Crystal	Space group	System	Functional	Remark	Result	measured
antifluorite dimagnesium stannide	Fm$\bar{3}$m, no. 225	0.5 GPa	PET-OMAD-S (machine-learned potential)	-	isotropic shear modulus μ (Hill approximation) 22.07 GPa; polycrystalline Young's modulus (Hill) 57.02 GPa; C$_{11}$ 69.98 GPa; C$_{12}$ 33.38 GPa; C$_{44}$ 25.02 GPa; Poisson's ratio (Voigt–Reuss–Hill average) 0.291	Mg2Sn (Fm-3m) at ambient pressure: shear modulus 34.2 GPa (Voigt average from measured stiffnesses), C11 82 GPa, C12 20.8 GPa, C44 36.6 GPa (sound velocities)
marcasite-type ruthenium diarsenide	Pnnm, no. 58	(100) biaxial strain, ε = -1.5%	PBEsol	-	cell parameter a 5.489 Å; unit-cell parameter b 6.078 Å; length of lattice vector c 2.922 Å; ρ 8.547 g cm⁻³; average distance from each atom to its closest neighbor 2.413 Å; shortest center-to-vertex distance in the Ru coordination polyhedron 2.413 Å	RuAs2 (Pnnm): a = 5.41, b = 6.17 Å (on the paper's own axes); unstrained RuAs2 (marcasite, Pnnm): density 8.25 g/cm³ (from X-ray cell)
AlB2-type ZrB2	P6/mmm	at 5 GPa	PBEsol	-	c-axis resistivity scaling figure of merit (ρ$_{0λ}$) 24.04 10⁻¹⁶ Ω m²	-
K2NiF4-type MgK$_{2}$F$_{4}$	-	-	optB88-vdW	-	volume 14.9 Å3/atom	-
cubic ruthenium monoaluminide (RuAl)	P2$_{1}$3, no. 198	-	LDA	-	DOS within ~0.2 eV of E$_{F}$ 0.758 states/eV per atom	-
elemental silver (Ag)	-	-	PBEsol	-	cell parameter a 4.053 Å; ρ 10.76 g cm⁻³; average distance from each atom to its closest neighbor 2.866 Å; avg. distance from Ag to its 12 NNs 2.866 Å	a = 4.1 Å, density 10.5 g/cm³ (bulk)
TiSiC2	P3m1	-	PET-OMAD-S (machine-learned potential)	without LO-TO splitting	maximum zone-center phonon frequency (no LO-TO splitting) 722 cm-1	-
zinc-blende boron monophosphide	-	(111) biaxial strain, ε = -3%	r²SCAN	-	directionally averaged hole effective mass (harmonic mean) 0.265 mₑ	-
RuNiGe2	P4/mmm	-	PET-OMat-S (machine-learned potential)	-	C$_{44}$ 25.78 GPa; Poisson's ratio (Voigt–Reuss–Hill average) 0.406; isotropic aggregate V$_{P}$ 4.710 km s⁻¹; transverse acoustic velocity v$_{T}$ in polycrystalline form 1.875 km s⁻¹; Debye temperature from elastic constants 265.3 K	-
gamma titanium monoaluminide	-	(001) biaxial strain, ε = +1.5%	PBE	-	volume 16.5 Å3/atom	-
tetragonal InBN$_{2}$	P$\bar{4}$m2, no. 115	(001) biaxial strain, ε = -1%	PBE	-	strain energy 2.227 meV/atom; average in-plane stress (tensile positive) -3.536 GPa	-
β-cristobalite silicon dioxide	I$\bar{4}$2d, no. 122	(001) biaxial strain, ε = -1%	PBEsol	-	directionally averaged hole effective mass (harmonic mean) 3.522 mₑ; strain energy 0.677 meV/atom; average in-plane stress (tensile positive) -0.399 GPa	-
In3GaN4	P-4m2	-	PBEsol	-	isotropic shear modulus μ (Hill approximation) 61.20 GPa; polycrystalline Young's modulus (Hill) 161.0 GPa; C$_{11}$ 246.3 GPa; C$_{12}$ 64.39 GPa; C$_{13}$ 122.8 GPa; C$_{33}$ 195.3 GPa	-
cubic Si$_{4}$Ge$_{3}$C	P$\bar{4}$3m, no. 215	-	PET-OMAD-S (machine-learned potential)	-	volume 17.9 Å3/atom	-
hexagonal titanium dicarbide (TiC$_{2}$)	P6/mmm, no. 191	-	PBEsol	-	DOS within ~0.2 eV of E$_{F}$ 0.338 states/eV per atom; average electron speed at the Fermi level 5.017 10⁵ m/s	-
GeSi3	P3m1	+1.6% biaxial strain in the (0001) plane	WC	doubtful	electron effective mass 0.12 mₑ	-